First-principles data

Crystal & Symmetry & System & Functional & Remark & Result & experimental value \\
\hline
Ti3NbN & Pm-3m & - & hybrid DFT (HSE06) & doubtful: it includes the strain energy of another functional's geometry & enthalpy of formation -0.82 eV/atom & - \\
LaAg2BiO2Se2 & P4mm & - & DFT (PBEsol) & - & volume per atom 18.8 Å³ per atom & - \\
Zr3FeCu & Fmmm & - & PET-OMat-S (machine-learned potential) & - & Hill shear modulus 22.40 GPa; Young's modulus E in the Hill approximation 62.58 GPa; ν_VRH 0.397; polycrystalline P-wave velocity 4.332 km/s; transverse elastic wave velocity in the polycrystal 1.792 km/s; ΘD (elastic) 227.4 K & - \\
NbPb2S5Se & P3m1 & on the lattice of NbSn2S5Se & r²SCAN+rVV10 & - & mean nearest-neighbour (NN) spacing 2.602 angstrom; average distance from the Pb site to its 6 nearest neighbors 2.629 angstrom & - \\
NiCO3 & R-3c & +2% uniaxial strain along [1-100] & LDA+U & not the ground state & mh* (harmonic average over directions) 1.531 m0; highest spin moment of any atom 1.732 μ_B & NiCO3 (R-3c): ordered moment 1.9 μB (for Ni, at 4.5 K, by neutron diffraction, on a powder) \\
Cd3Zn4SSe6 & Cm & +1.5% [010] uniaxial strain, lateral dimensions fixed & DFT (r2SCAN) & - & CBM effective mass 0.12 m0 & - \\
LiZn2GaO4 & I-42m & - & OFR2 & - & mh* (harmonic average over directions) 0.784 m0 & - \\
F & Fmmm & - & HSE06+D3 & - & volume per atom 15.9 Å³ per atom & - \\
Ga7P3As4 & R3m & - & hybrid DFT (HSE06) & - & calculated lowest direct bandgap 1.720 eV & - \\
ordered Ba0.5Sr0.5Si2 & P6/mmm & - & HSEsol & - & calculated energy band gap 0.00 eV & - \\
BaFeO2H & P4/mmm & - & DFT (PBEsol) & - & magnetic moment per atom 0.59 Bohr magnetons per atom & - \\
In5GaAs2Sb4 & Cm & (010)-plane biaxial strain: +0.5% & PET-OMat-S (machine-learned potential) & - & volume per atom 33.2 Å³ per atom & - \\
ScNi5 & P6/mmm & - & r²SCAN+rVV10 & - & density of states within about 0.2 eV of the Fermi energy 0.725 states/eV per atom; spin polarization around the Fermi energy -51.06 %; highest spin moment of any atom 0.472 μ_B & - \\
Zr4Pd3Au & Pm & - & DFT (PBEsol) & - & volume per atom 18.8 Å³ per atom & - \\
Pt2CoAl3 & P4/mmm & - & DFT (PBEsol) & - & incompressibility 202 GPa & - \\
3C-SiC & F-43m & - & DFT (PBEsol) & - & static k value 10.4 & static permittivity 9.7 (3C, 298 K) \\
V2CrS4Se2 & P3m1 & (0001)-plane biaxial strain: +1.5% & hybrid DFT (HSE06) & doubtful: the run may have ended in a false, metastable or unconverged electronic or spin state & magnetic moment per atom 0.22 Bohr magnetons per atom & - \\
C2N4O4Se3 & C2/c & - & r²SCAN+D3(BJ)-ATM & - & calculated lowest direct bandgap 1.332 eV & - \\
MnFe2Pt2Pd & P4/mmm & - & DFT (PBEsol) & - & volume per atom 13.7 Å³ per atom & - \\
Mn5Pt & Pmmm & - & SevenNet-l3i5 (machine-learned potential) & without LO-TO splitting & top zone-centre optical mode 363 cm^-1 & - \\
MnSn2 & I4/mcm & (110)-plane biaxial strain: +1.2% & PET-OMat-S (machine-learned potential) & - & volume per atom 19.8 Å³ per atom & unstrained MnSn2 (I4/mcm): volume 20.13 Å³/atom (diffraction) \\
HfO3 & Cmcm & (010)-plane biaxial strain: +1%, cell clamped out of plane & MS0 & - & strong-absorption onset (α = 10 μm⁻¹) 6.384 eV; reflectance R at λ = 589 nm 11.40 %; real part of the complex refractive index at 589 nm 2.019; k (589 nm) 0.000; real part of the complex refractive index at 193 nm 2.664; k (193 nm) 0.161 & - \\
ScB4N5 & I-4 & - & DFT (r2SCAN) & - & volume per atom 7.2 Å³ per atom & - \\
LaLuAl2O6 & P4/mmm & pressure: 6 GPa & TPSS & - & calculated lowest direct bandgap 3.745 eV & - \\
Mg3Pt3Ga2 & Immm & - & DFT-LDA & - & density of states within about 0.2 eV of the Fermi energy 0.281 states/eV per atom & - \\
ThOF2 & Pmmn & - & DFT (r2SCAN) & - & mh* (harmonic average over directions) 1.036 m0 & - \\
Sc3Sb2Te & P63/mmc & uniaxial strain ∥ [1-100]: +2% & r²SCAN-L & - & density of states within about 0.4 eV of the Fermi energy 0.464 states/eV per atom & - \\
NbIrCo2 & Amm2 & - & optB88-vdW & - & density of states within about 0.2 eV of the Fermi energy 0.827 states/eV per atom & - \\
NbNi7 & P-6m2 & - & PBEsol+SOC & - & density of states within about 0.2 eV of the Fermi energy 1.362 states/eV per atom & - \\
MnPt2Sb & Fm-3m & - & WC & - & density of states within about 0.2 eV of the Fermi energy 0.549 states/eV per atom; mean Fermi velocity ⟨vF⟩ 5.668 10⁵ m/s; spin polarization around the Fermi energy -12.93 %; highest spin moment of any atom 3.918 μ_B & - \\
ordered TaSnS3Te0.5Se0.5 & Cm & - & hybrid DFT (HSE06) & - & enthalpy of formation -0.67 eV/atom & - \\
In2Cu2Hf2Se5S & Pm & +1.5% uniaxial strain along [100] & DFT (r2SCAN) & - & a-axis length 8.868 angstrom; b lattice parameter 3.800 angstrom; c 9.211 angstrom; calculated density 6.527 g/cc; mean nearest-neighbour (NN) spacing 2.612 angstrom; shortest Cu–neighbor distance in the first coordination shell 2.286 angstrom & - \\